DyAl2Si2 (P-3m1) by r2SCAN+rVV10 → volume 19.8 Å³/atom; vs experiment: volume 19.93 Å³/atom (diffraction)
phenakite-type LiGaGeO4 by r²SCAN → volume 12.4 Å³/atom; vs experiment: LiGaGeO4 (R-3): volume 12.41 Å³/atom (diffraction)
tetragonal Fe15Pd44B (P4/m, #83) by r²SCAN → volume 14.3 Å³/atom
triclinic LiGeSeS (P-1, #2) by r2SCAN+D4 → volume 22.2 Å³/atom
K5In(CN2)3 (P1) by r2SCAN+rVV10 → volume 17.9 Å³/atom
tetragonal Cu2MgTiTe4 (P-42m, #111) by r2SCAN+rVV10 → volume 28.6 Å³/atom
ScRu2 (Fd-3m) by r²SCAN → volume 16.2 Å³/atom
ZnZrSe3 (P-3m1) by r²SCAN → volume 25.9 Å³/atom
tetragonal Ni2Sb (P4/nmm, #129) by r²SCAN → volume 14.3 Å³/atom
triclinic CaY8Mn7O24 (P-1, #2) by r2SCAN+U → volume 11.5 Å³/atom
orthorhombic MgGaAlO4 (Imma, #74) by r²SCAN → volume 9.7 Å³/atom
ZrMo2 Laves phase by r²SCAN → volume 18.3 Å³/atom; vs experiment: volume 18.15 Å³/atom (diffraction)
orthorhombic CoTaTe2 (Pmna, #53) by r2SCAN+rVV10 → volume 22.6 Å³/atom; vs experiment: CoTaTe2 (P21/c): volume 22.21 Å³/atom (298 K, diffraction)
monoclinic Dy2ScAlO6 (P21/c, #14) by r²SCAN → volume 11.2 Å³/atom
WFeAl4 (P4/mmm) by r²SCAN → volume 14.0 Å³/atom
Re4CN (P-6m2) by r²SCAN → volume 11.5 Å³/atom
monoclinic K3Cu3W2S7 (P21, #4) by r²SCAN → volume 26.4 Å³/atom
tetragonal Li31MnO8Cl16 (P4mm, #99) by r²SCAN → volume 13.6 Å³/atom
orthorhombic Sn2Nb2O7 (Iba2, #45) by r²SCAN → volume 14.4 Å³/atom
tetragonal Al2BiSb (I-42d, #122) by r2SCAN+rVV10 → volume 30.5 Å³/atom
CsNiGe4As6Te18 (P-3m1) by r2SCAN+rVV10 → volume 36.5 Å³/atom
orthorhombic HfTi2Ir5 (Amm2, #38) by r²SCAN → volume 15.2 Å³/atom
tetragonal Ti4W8Au3 (I4/mmm, #139) by r²SCAN → volume 16.1 Å³/atom
Li2AgMn2SiTe6 (C2) by r²SCAN → volume 30.3 Å³/atom